Computed values

Compound & Symmetry & System & Theory & Atomic volume [Å³/atom] & experiment \\
\hline
MoVS2Se2 & #156 & - & PBE+D3(BJ) & 18.1 & - \\
wurtzite InN & - & - & WC & 15.5 & volume = 15.39 Å³/atom (diffraction) \\
rock-salt NbC & Fm-3m & - & DFT (r2SCAN) & 11.2 & volume = 11.16 Å³/atom (diffraction) \\
ZnLaScO4 & #107 & - & DFT-PBEsol & 12.5 & - \\
rock salt NaBr & #225 & biaxially strained by +4.5% in the (001) plane & r2SCAN+D4 & 27.4 & unstrained NaBr (Fm-3m): volume = 26.65 Å³/atom (305 K, diffraction) \\
AlBP2 & Amm2 & - & PBE+D4 & 18.4 & - \\
CoPd & R-3m & at 4.5 GPa & DFT-PBEsol & 12.5 & - \\
Cd2HgSTe2 & #44 & ε_[001] = -1.6%, uniaxial & PET-OMAD-S (machine-learned potential) & 30.9 & - \\
famatinite-type Cu3AsSe4 & - & biaxially strained by +0.75% in the (100) plane & PET-OMAD-S (machine-learned potential) & 21.0 & - \\
wurtzite GaN & - & biaxially strained by +0.8% in the (11-20) plane & PET-MAD-S 1.6+D3(BJ) (machine-learned potential) & 11.4 & unstrained GaN (P63mc): volume = 11.52 Å³/atom (diffraction) \\
In4TeSe2S & #156 & - & PBE+D3 & 30.9 & - \\
WAl4 & #8 & - & DFT (r2SCAN) & 15.8 & - \\